Computed values

Crystal  Symmetry  System  lab value  Theory  Remark  Result
cinnabar (mercury(II) sulfide)  -  Sn_S, 1 in 12  undoped HgS (α (cinnabar, hexagonal), P3121): band gap = 2.0 eV  HSE06+D3(BJ)  -  computed widest gap in the density of states around EF 0.778 eV; computed HOMO-LUMO energy gap ΔEHL 0.778 eV
La2WO6  P21/c  N substituting for O (site 2 of 3), 1 in 24  -  vdW-DF  doubtful  computed widest gap in the density of states around EF 1.454 eV
Cs2PtHgBr6  I4/mmm  V_Br (q = 0) (next to 1 Hg), 30-atom cell  -  LDA  -  computed widest gap in the density of states around EF 0.393 eV; computed HOMO-LUMO energy gap ΔEHL 0.000 eV
MgHgSn2P4  I-4  Pb_Sn (site 2 of 2), 1 in 8  -  DD-r²SCANH  -  computed widest gap in the density of states around EF 1.157 eV; computed HOMO-LUMO energy gap ΔEHL 1.157 eV
BaHgSe2  Pmc21  -  band gap = 1.56 eV (optical diffuse reflectance spectroscopy)  PBEsol  -  computed widest gap in the density of states around EF 0.842 eV; computed HOMO-LUMO energy gap ΔEHL 0.842 eV
Cd2GeAs4  Pnma  -  -  HSE06  -  computed widest gap in the density of states around EF 0.664 eV; computed HOMO-LUMO energy gap ΔEHL 0.664 eV
Ba3Sc2Bi4  C2/m  -  -  HSE06  -  computed widest gap in the density of states around EF 0.789 eV; computed HOMO-LUMO energy gap ΔEHL 0.789 eV
cubic Hf3N4  I-43d  Cu substituting for Hf, 1 in 12  undoped Hf3N4 (I-43d): band gap = 1.8 eV (at an unstated temperature, by x-ray absorption and emission)  PBEsol  -  computed widest gap in the density of states around EF 0.846 eV; computed HOMO-LUMO energy gap ΔEHL 0.000 eV
Mg3CdZn2O6  Pmm2  Cu_Zn (site 1 of 2), 1 in 8  -  r²SCAN+rVV10  -  computed widest gap in the density of states around EF 0.436 eV; computed HOMO-LUMO energy gap ΔEHL 0.436 eV
K3NaZn2Sn2  Pm  V_K (q = 0) (site 3 of 3), 32-atom cell  -  HSE06  doubtful: the moment doesn't fit the electron count, so bands are partly filled on this k-mesh  computed widest gap in the density of states around EF 0.300 eV; computed HOMO-LUMO energy gap ΔEHL 0.000 eV; total spin moment per cell 0.750 μB; largest single-site spin moment (m_max) 0.113 μB
Ra2ZnTeO6  Fm-3m  Li_i (q = 0), 30-atom cell  -  r2SCAN  -  computed widest gap in the density of states around EF 0.962 eV; computed HOMO-LUMO energy gap ΔEHL 0.000 eV
Na3Ca3InP4  P63mc  Li_Na, 1 in 12  -  r2SCAN  -  computed widest gap in the density of states around EF 1.288 eV; computed HOMO-LUMO energy gap ΔEHL 1.288 eV